Simulation summary

1. Cs3Ag2H4Br4F5 (space group P-42m): r²SCAN+rVV10 K_0 20 GPa
2. BeAl2O4 (beryllium aluminate) (space group Fd-3m): DFT (r2SCAN) K_0 228 GPa [observed: BeAl2O4 (Pnma): bulk modulus 240 GPa (single crystal, aggregate average of measured single-crystal elastic constants)]